## rutile O₂V (P4₂/mnm)
r2SCAN meta-GGA results
atomic volume: 9.7 Å^3/atom
expt.: volume = 9.77 Å³/atom (diffraction)

## CoCuNi (P3m1), -3% axial strain in the [11̄00] direction
EAM (force field) results
total energy per atom referenced to zero strain: 6.415 meV atom⁻¹
axial stress under uniaxial loading (tensile positive): -6.026 GPa

## SnSi5C4Ge2 (P3m1)
vdW-DF-cx results
density of states N(E) averaged over approximately EF ± 0.4 eV: 0.160 states/eV per atom

## As₃GaIn₂ (Imm2), with the lattice vectors of In₂GaSb₃
r2SCAN meta-GGA results
remark: without LO-TO splitting
highest optical phonon frequency at Γ: 176 1/cm

## MoSTe, freestanding sheet
HSEsol results
remark: doubtful: the step to a band edge, which was taken from another method's bands, may not hold here
electron affinity χ: 5.27 eV

## ordered Ga₀.₅Al₀.₅N (Pm)
GGA-PBEsol results
shortest interatomic distance involving Ga: 2.077 Å

## GaInO₆Y₂ (P6̄m2)
SevenNet-0 (machine-learned potential) results
atomic volume: 13.7 Å^3/atom

## CoNiTe₂ (P3̄m1), at 20 GPa
GGA-PBE results
remark: without LO-TO splitting
highest optical phonon frequency at Γ: 290 1/cm

## CaHf₂O₆Pb (P4/mmm)
GGA-PBE results
G_VRH: 81.55 GPa
modulus of elasticity (Hill average): 209.3 GPa
elastic modulus C11: 327.8 GPa
elastic modulus C12: 78.21 GPa
elastic modulus C13: 78.05 GPa

## CdHgSeTe (Pmm2)
GGA-PBEsol results
remark: without LO-TO splitting
highest optical phonon frequency at Γ: 171 1/cm

## S₃Sb₂ (C2/c), at 2 GPa
PBE+D3(BJ) results
lattice constant a: 9.443 Å
unit-cell parameter b: 7.278 Å
unit cell dimension c: 6.772 Å
volumetric mass density: 5.074 g/cm³
average distance from each atom to its closest neighbor: 2.516 Å
mean bond length between the S site and its 8 nearest neighbours: 3.099 Å
expt.: S3Sb2 (Pnma) at ambient pressure: density = 4.64 g/cm³ (288 to 298 K)

## 2H-CSi (P6₃mc)
HSE06 hybrid DFT results
calculated energy band gap: 3.19 eV
expt.: band gap = 3.33 eV (2H, indirect)

## Li₂NbO₆Sb (P4/m)
HSE06@PBE results
calculated energy band gap: 3.52 eV

## CdMg₂O₄Zn (P3m1), (112̄0) plane strained biaxially by +3.6%
GGA-PBE results
remark: without LO-TO splitting
highest optical phonon frequency at Γ: 567 1/cm

## CuTe, freestanding sheet, strained +1% along both in-plane axes
PBE+D3 results
vacuum work function: 4.42 eV

## AlGa₂N₆Sc₃ (Cm), at 16 GPa
GGA-PBE results
hole effective mass (harmonic mean over directions): 0.567 m0

## Nb2CIn MAX phase (P63/mmc)
r2SCAN meta-GGA results
calculated energy band gap: 0.00 eV
expt.: band gap = 0 eV (a metal, no gap)

## SrPbSnTiO6 (I-4), +0.75% biaxial strain in the (100) plane
PET-OMat-S (machine-learned potential) results
atomic volume: 13.2 Å^3/atom

## Li7VO6 (R3)
PET-OMat-S (machine-learned potential) results
wavenumber of the lowest-lying optical phonon at the Brillouin zone centre (negative if imaginary): 174.2 1/cm

## Fe₅Pt (P3̄m1)
GGA-PBEsol results
magnetization M: 2.21 μB/atom

## GeO₄Ti (P4̄2₁m), (001) plane strained biaxially by -1.5%
rigid-ion Morse (force field) results
atomic volume: 9.7 Å^3/atom

## BiRuLa2O6 (R3), at 10 GPa
vdW-DF-C09 results
magnetization M: 0.10 μB/atom

## Cr₃N₄Zr (Cmmm)
GGA-PBE results
remark: not the ground state
enthalpy of formation: -0.69 eV per atom

## CdI2-type MgI2 (P-3m1), +2.4% biaxial strain in the (0001) plane
PBE+D3(BJ) results
out-of-plane strain ε⊥ for the (0001) orientation: -1.386 %